First-principles data

PBEsol predicts that trigonal Zr4Al2CN (P-3m1, trigonal) has a volume per atom of 16.5 Å³/atom.
Tersoff (force field) predicts that cubic Si7Ge (P-43m, cubic) ((001)-plane biaxial strain: -1.2%) has a volume per atom of 20.1 Å³/atom.
PBEsol gives hexagonal RuCuGa6 (P-6m2, hexagonal) a volume per atom of 15.6 Å³/atom.
SevenNet-l3i5 (machine-learned potential) gives tetragonal Cu3Al (P4/mmm, tetragonal) a volume per atom of 12.5 Å³/atom.
PBE gives LaYO3 (P3m1) a volume per atom of 15.3 Å³/atom.
When ZnO (P63mc) is measured, the volume is 11.80 Å³/atom (diffraction). PBE+D3(BJ) predicts that ZnO (P42/mnm) has a volume per atom of 12.7 Å³/atom.
Experimentally, unstrained BeCl2 (Ibam) has a volume of 22.58 Å³/atom (diffraction). MACE-MPA-0+D3(BJ) (machine-learned potential) predicts that α-BeCl2 ((100)-plane biaxial strain: +1%) has a volume per atom of 22.9 Å³/atom.
r2SCAN gives Ga5AlSb6 (P3m1) (at 1.5 GPa) a volume per atom of 28.2 Å³/atom.